DFT results

Within r2SCAN+rVV10, MgBeTe2 [I-42d] is found to have an E_f of -0.7 eV atom⁻¹.

Within hybrid DFT (HSE06), white tin (tin) is found to have an E_f of 0.1 eV atom⁻¹. Experiment gives Sn (gray, Fd-3m) a formation enthalpy of -0.5 kcal/mol, or -0.0217 eV/atom (298 K).

raspite (lead tungstate) [P21/c] was studied in r2SCAN+rVV10, where its E_f equals -2.1 eV atom⁻¹. Experimentally, PbWO4 (I41/a) has a formation enthalpy of -1121 kJ/mol (298 K, Kubaschewski's thermochemical tables).

Within DFT (r2SCAN), Mo8Ru56O [P3m1] (NSP calculation) is found to have an E_f of 0.0 eV atom⁻¹.